Calculated properties

Crystal	Space group	Functional	Remark	Calculated electronic band gap [eV]	lab value
Ti3CBi	Cmcm	r2SCAN+rVV10	-	0.00	-
tetragonal Au2PdY	P4/mmm	r2SCAN	-	0.00	-
orthorhombic Hg2CuSe3	Imm2	r2SCAN	-	0.00	-
HoFe2B2	I4/mmm	r2SCAN	4f levels left out	0.00	-
TbTaO4	C2/c	HSE06	4f levels left out	5.73	band gap = 4.0 eV (optical transmittance)
orthorhombic Zn2PN3	Cmc2_1	HSE06	-	4.15	band gap = 3.7 eV (powder, diffuse reflectance)
monoclinic Rb2HgTe2O6	C2/m	HSE06	-	4.25	-
orthorhombic ordered Mg0.6Hg0.4Se	Imm2	HSE06	-	1.82	-
orthorhombic CrAlMgS4	Pnma	HSE06	-	2.73	-
orthorhombic molybdenum hexafluoride	-	r2SCAN+rVV10	-	4.50	-
monoclinic W2TiO8	C2/m	HSE06	-	3.85	-
tetragonal LaOF	P4/nmm	r2SCAN	-	5.05	-